First-principles data

PBEsol predicts that MgCdTi4O8 (F-43m) has an atomic volume of 11.3 Å³/atom.

PBE+D3(BJ) gives HfSSe (P2/m) (biaxially strained by +3% in the (100) plane, cell otherwise fixed) an avg. NN distance r$_{NN}$ of 2.604 Å, a shortest Se–neighbor distance in the first coordination shell of 2.684 Å and a longest Se–X distance (X = first-shell neighbor) of 2.687 Å.

PBE gives BaZnSbF (P4/nmm) (same cell size and shape as BaZnAsF) an incompressibility of 69 GPa.

PBEsol gives Ge$_2$SiN$_4$ (Imma) (shear strain of +1.8% between the [001] and [100] directions) a strain energy E$_s$ of 2.446 meV/atom and a shear stress τ of 4.596 GPa.

PBEsol predicts that NaCl-type barium monoselenide (biaxial ε$_∥$ = +2.4%, (001) plane) has a lowest optical-branch frequency at the BZ center (negative for an imaginary mode) of 85.99 cm^-1.

PBE gives Ga$_3$Ge (Pm-3m) an enthalpy of formation of 0.09 eV per atom.

MACE-MPA-0 (machine-learned potential) gives Ba$_2$GeMoO$_6$ (P4/mmm) an atomic volume of 13.5 Å³/atom.

MACE-MPA-0 (machine-learned potential) predicts that BaSrNb2O6 (P4/mmm) has a lowest optical-branch frequency at the BZ center (negative for an imaginary mode) of 40.33 cm^-1.

PBE predicts that MgAl (R-3m) (+0.5% [1-100] uniaxial strain) has a computed E$_g$ of 0.00 eV. Experimentally, unstrained MgAl (phase not stated) has a band gap of 0 eV (metallic, no gap).

LDA predicts that H$_4$SnN$_2$F$_2$ (C2/m) (shear strain of +2.25% between the [001] and [010] directions) has an effective mass of electrons of 0.39 mₑ.

PBE predicts that zinc-blende Si$_{0.5}$Ge$_{0.5}$ has a computed lowest direct bandgap of 1.368 eV.

SevenNet-0 (machine-learned potential) predicts that Fe$_2$Pt$_3$MnNi$_2$ (Pmm2) (remark: not the ground state; without LO-TO splitting) has a highest phonon wavenumber at q = 0 (without LO–TO splitting) of 199 cm^-1.

LDA predicts that ZrTiO4 (I-4m2) (+1% biaxial strain in the (001) plane) has a strain along the (001) plane normal of -1.333 %.

PBEsol+D3 predicts that Al$_6$P$_5$As (P3m1) (1 GPa) has an effective mass of electrons of 0.31 mₑ.

PBE gives Li$_2$ZnSnS$_4$ (I-42m) (+0.75% [100] uniaxial strain) a c of 11.54 Å, a crystal density of 3.124 g/cm3, an avg. NN distance r$_{NN}$ of 2.396 Å, a shortest Sn–neighbor distance in the first coordination shell of 2.437 Å, a longest Sn–X distance (X = first-shell neighbor) of 2.437 Å and an average lateral strain of -0.318 %. Experiment gives unstrained Li2ZnSnS4 (phase not stated) a density of 3.173 g/cm³ (calculated from X-ray cell).

PW91 predicts that Si$_4$C$_3$Ge (P6$_3$mc) has an atomic volume of 12.8 Å³/atom.

r²SCAN+rVV10 gives orthorhombic silicon(IV) selenide (Ibam) (biaxial ε$_∥$ = +1%, (100) plane) a computed lowest direct bandgap of 2.316 eV.

SevenNet-0 (machine-learned potential) predicts that LaSnScTiO6 (F-43m) has an enthalpy of formation of -2.85 eV per atom.

PBE+U gives zinc orthosilicate (I4/mmm) a hole eff. mass (directional harmonic avg.) of 1.511 mₑ.

PBEsol gives BaNi$_2$P$_2$O$_8$ (R-3) (biaxially strained by +1.5% in the (10-10) plane, cell otherwise fixed) a highest spin moment of any atom of 1.563 Bohr magnetons, a strain energy E$_s$ of 2.399 meV/atom and an average in-plane stress (tensile positive) of 2.601 GPa. When unstrained BaNi2P2O8 (R-3) is measured, the ordered moment is 2 μB (for Ni, 4.2 K, neutron diffraction).

HSE03 predicts that ordered Zr$_{0.25}$Ti$_{0.75}$O$_2$ (P2) ([001] axis strained by +1.6%, remaining dimensions unchanged) has a computed lowest direct bandgap of 3.991 eV.

r2SCAN gives Mg2TiGeO6 (R3) (at 10 GPa) an effective mass of electrons of 1.71 mₑ.

SevenNet-0 (machine-learned potential) gives ordered KLi$_4$Ta$_{0.5}$Nb$_{0.5}$O$_5$ (P1) (biaxial ε$_∥$ = +1.6%, (010) plane) a strain energy E$_s$ of 2.738 meV/atom and an average in-plane stress (tensile positive) of 2.332 GPa.

r2SCAN predicts that Ge$_2$SiC$_3$ (Cm) (remark: doubtful: it includes the strain energy of another functional's geometry) has an enthalpy of formation of 0.50 eV per atom.

PBEsol gives Cd4GeSiO8 (I-4) a crystal density of 5.756 g/cm3, an avg. NN distance r$_{NN}$ of 1.847 Å, a cell length a of 7.584 Å, a c of 6.804 Å and an average of the 4 shortest interatomic distances from the Cd site of 2.197 Å.

r²SCAN+rVV10 gives TlBiMo$_2$O$_6$ (Pmm2) (biaxial ε$_∥$ = +1.5%, (100) plane) an average DOS within approximately ±0.2 eV of the Fermi level of 0.271 states/eV per atom and an average in-plane stress (tensile positive) of 4.898 GPa.

LDA gives Zr$_5$Si$_3$ (P6$_3$/mcm) (same cell size and shape as Ta$_5$Si$_3$) an average DOS within approximately ±0.4 eV of the Fermi level of 0.462 states/eV per atom.

r2SCAN predicts that CuS (P42/mmc) (-1.5% uniaxial strain along [110]) has a computed E$_g$ of 0.00 eV.

HSEsol predicts that Mo$_3$CrN$_4$ (C2/m) (10 GPa) has a highest spin moment of any atom of 2.165 Bohr magnetons.

r2SCAN gives YAl4N5 (I4/m) an atomic volume of 9.7 Å³/atom.

SevenNet-l3i5 (machine-learned potential) predicts that wurtzite aluminium antimonide (biaxial ε$_∥$ = +1%, (0001) plane) has a strain energy E$_s$ of 1.527 meV/atom and an average in-plane stress (tensile positive) of 0.816 GPa.

PBEsol predicts that CoPdGeSi (Pm) (remark: doubtful: it includes the strain energy of another functional's geometry) has an enthalpy of formation of -0.44 eV per atom.